Computed values

formula, space group, system, theory, mean atomic volume [Å³/atom], measured
fluorite-type PtGa2, Fm-3m, -, optB86b-vdW, 17.7, volume 17.21 Å³/atom (diffraction)
NiAs-type AuSn, -, external pressure of 4 GPa, PBEsol+D3(BJ), 21.0, AuSn (P63/mmc) at ambient pressure: volume 22.35 Å³/atom (diffraction)
ZrTi₂C₃, I4/mmm, -, DFT (LDA), 10.8, -
A15 Mo₃Al, -, external pressure of 6 GPa, DFT-r2SCAN, 14.8, -
Ga2InP3, P3m1, -, DFT-PBE, 22.9, -
Li₂CaGeO₄ (lithium calcium germanate), I4̄2m, under biaxial strain of +1.5% in the (001) plane, DFT-PBE, 11.5, unstrained Li2CaGeO4 (I-42m): volume 10.89 Å³/atom (diffraction)
Heusler ZrPd2Al, Fm-3m, -, DFT (LDA), 15.9, -
CdZnSe2, P-4m2, -, DFT-PBEsol, 25.2, -
CuAu-ordered Al₀.₅Ga₀.₅As, -, -, DFT-PBEsol, 22.8, -
B3 beryllium sulfide, -, under uniaxial strain of +1.6% in the [111] direction, DFT-PBEsol, 14.4, -
Li3As, P63/mmc, -, DFT-PBE, 16.3, volume 16.27 Å³/atom (diffraction)
Ni3Si, Pm-3m, -, DFT-r2SCAN, 10.4, -
ordered Sc₀.₅In₀.₅N, R3̄m, -, DFT (LDA), 11.5, -
HfSiC2, P3m1, -, DFT-PBE, 13.4, -
RuIr, P6̄m2, -, PET-OMAD-S (machine-learned potential), 13.7, -
Zn4TeS3, P-43m, -, DFT-PBEsol, 21.3, -
zinc-blende CdTe, F-43m, -0.5% biaxial strain in the (110) plane, r²SCAN+D4, 34.6, unstrained CdTe (F-43m): volume 34.01 Å³/atom (diffraction)
NaCl-type strontium selenide, -, -, revPBE, 32.2, volume 30.23 Å³/atom (diffraction)
xenotime-type lutetium phosphate, -, -, DFT-PBE, 11.9, "volume 11.44 Å³/atom (298 K, diffraction)"
cubic boron phosphide, -, under uniaxial strain of -2% in the [111] direction, MACE-MPA-0 (machine-learned potential), 11.4, unstrained BP (F-43m): volume 11.68 Å³/atom (diffraction)
NaCl-type lanthanum monosulfide, -, -, DFT-r2SCAN, 25.5, volume 25.08 Å³/atom (diffraction)
W, Im-3m, -, RPBE, 16.4, volume 15.85 Å³/atom (diffraction)
fcc calcium, Fm3̄m, under biaxial strain of -1% in the (111) plane, PBE+D4, 41.0, "unstrained Ca (Fm-3m): volume 43.93 Å³/atom (298 K, diffraction)"
CdSe, P63/mmc, -, AM05, 22.9, CdSe (P63mc): volume 28.05 Å³/atom (diffraction)
B₆O (boron suboxide), R3̄m, -, PET-OMat-S+D3(BJ) (machine-learned potential), 7.3, volume 7.34 Å³/atom (diffraction)
WMoC, P3m1, -, DFT-r2SCAN, 12.5, -
rock-salt sodium chloride, Fm3̄m, external pressure of 2 GPa, DFT-PBE, 21.5, NaCl (Fm-3m) at ambient pressure: volume 22.19 Å³/atom (diffraction)
diamond cubic silicon, -, -, DFT-PBE, 20.4, volume 20.02 Å³/atom (diffraction)
CuAu-ordered In₀.₅Ga₀.₅P, -, -, DFT (LDA), 22.0, -
anatase (titanium dioxide), -, external pressure of 7.5 GPa, PET-OMAD-S (machine-learned potential), 10.8, "TiO2 (I41/amd) at ambient pressure: volume 11.35 Å³/atom (298 K, diffraction)"
α-MoB2, P6/mmm, -, DFT-r2SCAN, 8.7, volume 8.14 Å³/atom (diffraction)
Au, Fm-3m, at 6 GPa, DFT (LDA), 16.1, Au (Fm-3m) at ambient pressure: volume 16.96 Å³/atom (diffraction)